DFT results

Task: estimate the r²SCAN result for MgZn₂O₃ (No. 186) (same cell size and shape as CdZn₂O₃).
Answer: Hill shear modulus 50.89 GPa, polycrystalline Young's modulus (Hill) 127.4 GPa, single-crystal elastic constant C11 162.7 GPa, single-crystal elastic constant C12 59.71 GPa and single-crystal elastic constant C13 39.88 GPa

Task: estimate the PBE+D3(BJ) result for TaNbS3Se (P3m1) (+0.8% biaxial strain in the (0001) plane).
Answer: cell parameter a 3.358 Å, cell length c 12.07 Å, density 6.325 g/cm^3, mean nearest-neighbor separation 2.493 Å, minimum distance from Ta to its nearest neighbors 2.462 Å and longest Ta bond length in the first coordination shell 2.602 Å

Q: What does PBE+D3 give for a freestanding sheet of Bi₂S₃ (uniaxially strained by +1.5% along a shortest lattice vector) (remark: doubtful)?
A: The hole effective mass mh* harmonically averaged over directions is 1.637 m0.

Task: estimate the rev-vdW-DF2 result for Pt₄S₃Se₅ (No. 156) ((0001)-plane biaxial strain: +1.2%).
Answer: average volume per atom 19.7 Å³ per atom

Q: What does r²SCAN give for SiO2 (C2221) (+1% uniaxial strain along [001])?
A: The average volume per atom is 15.1 Å³ per atom.
When unstrained SiO2 (C2221) is measured, the volume is 15.08 Å³/atom (diffraction).

Task: estimate the r2SCAN+D3(BJ) result for TaMo2ReS8 (Pmm2) (-0.5% biaxial strain in the (010) plane).
Answer: cell parameter a 3.166 Å, lattice parameter b 12.38 Å, cell length c 5.487 Å, density 6.295 g/cm^3, mean nearest-neighbor separation 2.397 Å and minimum distance from S to its nearest neighbors 2.389 Å

Task: estimate the r²SCAN result for ZnIn₂S₄ (No. 5).
Answer: cell parameter a 7.774 Å, lattice parameter b 11.20 Å, cell length c 5.495 Å, density 4.155 g/cm^3 and mean nearest-neighbor separation 2.385 Å
In experiments on ZnIn2S4 ((III)a layered polytype, R3m), the density is 4.42 g/cm³.

Task: estimate the GGA-PBE result for AgInSn (No. 107) (remark: doubtful).
Answer: density of states within about 0.2 eV of the Fermi energy 0.458 states/eV per atom and ⟨vF⟩ 10.64 10⁵ m/s

Task: estimate the GFN1-xTB (tight binding) result for Mo₃WS₈ (No. 25) (remark: doubtful: it relaxed to a cell whose proportions differ from the given one's by over 8%).
Answer: average electron effective mass 0.83 m0

Q: What does r²SCAN give for Sc₂O₃ (No. 206) (same cell size and shape as Y₂O₃) (remark: doubtful)?
A: The hole effective mass mh* harmonically averaged over directions is 1.361 m0.

Q: What does GGA-PBEsol give for Mg₃CdF₈ (No. 65)?
A: The cell parameter a is 6.696 Å, the lattice parameter b is 6.779 Å, the cell length c is 6.360 Å, the density is 3.880 g/cm^3, the mean nearest-neighbor separation is 2.016 Å and the minimum distance from Mg to its nearest neighbors is 1.977 Å.

Q: What does r²SCAN give for α-Ti (No. 194)?
A: The average volume per atom is 17.3 Å³ per atom.
When it is measured, the volume is 17.64 Å³/atom (diffraction).

Q: What does PET-OMat-S (machine-learned potential) give for LaNi₂SnPb (No. 107)?
A: The lowest Γ-point phonon frequency excluding acoustic modes (imaginary reported as negative) is -55.98 cm-1.

Task: estimate the SCAN result for KAu₅ (No. 191).
Answer: E_f -0.28 eV/atom

Q: What does GGA-PBEsol give for Co₃Pd₃Ni₂ (No. 25)?
A: The total magnetic moment per atom is 0.96 Bohr magnetons per atom.

Q: What does r²SCAN give for ErS2 (P4/nmm)?
A: The max. atomic spin moment ms is 2.874 μ_B.